First-principles data

Crystal  Symmetry  System  Method  Remark  Result  experimental value
CsCl-type FeRh  -  -  CHGNet 0.3.0 (machine-learned potential)  -  average volume per atom 13.6 A^3/atom  volume 13.41 Å³/atom (diffraction)
Cs2FI  R-3m  at 3 GPa  DFT (PBE)  -  lattice parameter a 4.504 Å; lattice parameter c 24.28 Å; mass density 4.807 g/cm3; average distance from each atom to its closest neighbor 3.164 Å; shortest Cs–neighbor distance in the first coordination shell 3.008 Å; distance from Cs to its farthest first-shell neighbor 3.008 Å  -
Ag<sub>3</sub>Cu<sub>9</sub>Sn<sub>4</sub>  Pm  uniaxial strain ε = +1.5% along [001]  SevenNet-l3i5 (machine-learned potential)  -  E<sub>strained</sub> − E<sub>unstrained</sub> 0.485 meV atom⁻¹; uniaxial normal stress (compression negative) 0.655 GPa  -
CrTiHfN3  I4mm  -  BLYP  -  average volume per atom 10.7 A^3/atom  -
Li<sub>8</sub>HfO<sub>6</sub>  R-3  -  TASK  -  average electron effective mass 1.84 m₀  -
HfCo2  Fd-3m  -  r2SCAN meta-GGA  -  D(E) averaged from about 0.2 eV below to about 0.2 eV above E<sub>F</sub> 1.317 states/eV per atom  -
Ga<sub>5</sub>AlP<sub>3</sub>As<sub>3</sub>  Pm  biaxial ε<sub>∥</sub> = +2.4%, (010) plane  PBE0@PBE  -  calculated direct band gap 1.944 eV  -
Hf2ZrCN2  Imm2  -1% biaxial strain in the (001) plane  PET-OMAD-S (machine-learned potential)  -  average volume per atom 11.6 A^3/atom  -
Sc2TaVAl2As2  Pm  at 3 GPa  DFT (PBEsol)  -  average volume per atom 16.3 A^3/atom  -
ordered Ba<sub>0.5</sub>Sr<sub>0.5</sub>TiO<sub>3</sub>  Fm-3m  biaxial ε<sub>∥</sub> = -3%, (111) plane  DFT (PBEsol)  -  average electron effective mass 0.51 m₀  -
cubic CaF<sub>2</sub>  -  uniaxial strain ε = +0.5% along [001]  PBE+D3(BJ)  -  lowest optical-branch frequency at the BZ center (negative for an imaginary mode) 244.5 1/cm  -
alpha-NiS  P63/mmc  -2.4% biaxial strain in the (0001) plane  DFT (PBE)  -  D(E) averaged from about 0.2 eV below to about 0.2 eV above E<sub>F</sub> 0.639 states/eV per atom; average band velocity magnitude at E<sub>F</sub> 3.399 10⁵ m/s; E<sub>strained</sub> − E<sub>unstrained</sub> 10.61 meV atom⁻¹; ⟨σ<sub>∥</sub>⟩ (tension positive) -5.062 GPa  -
In2PAs  Pmn21  -  DFT (PBE)  -  average volume per atom 27.9 A^3/atom  -
ordered YSc<sub>2.5</sub>Ga<sub>0.5</sub>N<sub>4</sub>  P4/mmm  (001) plane strained biaxially by +2%, remaining dimensions unchanged  DFT (PBEsol)  without LO-TO splitting  maximum zone-center phonon frequency (no LO-TO splitting) 631 1/cm  -
CuCl<sub>2</sub>  Pnnm  biaxial ε<sub>∥</sub> = -2%, (010) plane  rev-vdW-DF2  -  average volume per atom 22.1 A^3/atom  unstrained CuCl2 (C2/m): volume 21.92 Å³/atom (diffraction)
Hf<sub>3</sub>NbSe<sub>8</sub>  C2/m  -  DFT-LDA  -  average volume per atom 22.7 A^3/atom  -
NaLiNbO<sub>2</sub>  P3m1  -  vdW-DF-cx  -  calculated E<sub>gap</sub> 0.00 eV  -
LaLuAl<sub>2</sub>O<sub>6</sub>  Imm2  biaxial ε<sub>∥</sub> = -1%, (100) plane  MACE-MPA-0 (machine-learned potential)  -  E<sub>strained</sub> − E<sub>unstrained</sub> 2.806 meV atom⁻¹; ⟨σ<sub>∥</sub>⟩ (tension positive) -4.269 GPa  -
Pt2CuAl  P4/mmm  -  DFT (PBE)  -  D(E) averaged from about 0.2 eV below to about 0.2 eV above E<sub>F</sub> 0.197 states/eV per atom; average band velocity magnitude at E<sub>F</sub> 5.880 10⁵ m/s  -
Hf<sub>2</sub>ZrNbO<sub>8</sub>  Amm2  -  SevenNet-l3i5 (machine-learned potential)  without LO-TO splitting  maximum zone-center phonon frequency (no LO-TO splitting) 661 1/cm  -
Mg2AsCl  R3m  -  PET-MAD-S 1.6 (machine-learned potential)  -  heat of formation -1.03 eV/atom  -
MgLu<sub>2</sub>O<sub>4</sub>  I4/mmm  -  DFT (PBEsol)  -  heat of formation -3.10 eV/atom  -
2H-Si<sub>0.5</sub>Ge<sub>0.5</sub>  -  biaxial ε<sub>∥</sub> = -2.4%, (0001) plane  DFT (PBEsol)  -  strain perpendicular to the (0001) plane 0.788 %  -
W4Se7Te  Cm  +2.4% biaxial strain in the (100) plane, other dimensions held  GFN1-xTB (tight binding)  doubtful  average electron effective mass 0.68 m₀  -
PbZn<sub>3</sub>Se<sub>2</sub>Te<sub>2</sub>  Pm  -  DFT-LDA  -  average electron effective mass 0.44 m₀  -
CdSn<sub>3</sub>Te<sub>4</sub>  Pm-3m  -  PET-OMat-S (machine-learned potential)  -  average volume per atom 31.8 A^3/atom  -
ordered SnS<sub>1.25</sub>Se<sub>0.75</sub>  Cm  -  PET-MAD-S 1.6 (machine-learned potential)  -  heat of formation -0.48 eV/atom  -
beta-Ag<sub>2</sub>Te  -  biaxial ε<sub>∥</sub> = +1.6%, (010) plane  SCAN  doubtful  D(E) averaged from about 0.4 eV below to about 0.4 eV above E<sub>F</sub> 0.062 states/eV per atom  -
HgTiO<sub>3</sub>  R-3c  uniaxial strain ε = -1% along [1-100]  DFT (PBE)  -  hole effective mass m<sub>h</sub>* harmonically averaged over directions 3.667 m₀  -
ordered Ga<sub>0.5</sub>Al<sub>0.5</sub>As<sub>0.25</sub>P<sub>0.75</sub>  Fmm2  uniaxial strain ε = -1% along [010]  SevenNet-l3i5 (machine-learned potential)  -  E<sub>strained</sub> − E<sub>unstrained</sub> 0.677 meV atom⁻¹; uniaxial normal stress (compression negative) -1.012 GPa  -
Fe<sub>2</sub>Pb  P6<sub>3</sub>/mmc  -  PET-OMat-S (machine-learned potential)  -  lowest optical-branch frequency at the BZ center (negative for an imaginary mode) -85.52 1/cm  -
CuAlS<sub>2</sub>  P6<sub>3</sub>/mmc  using the CuGaS<sub>2</sub> cell parameters  HSE06 hybrid DFT  -  calculated direct band gap 2.751 eV  unstrained CuAlS2 (chalcopyrite, I-42d): band gap 3.49 eV (direct)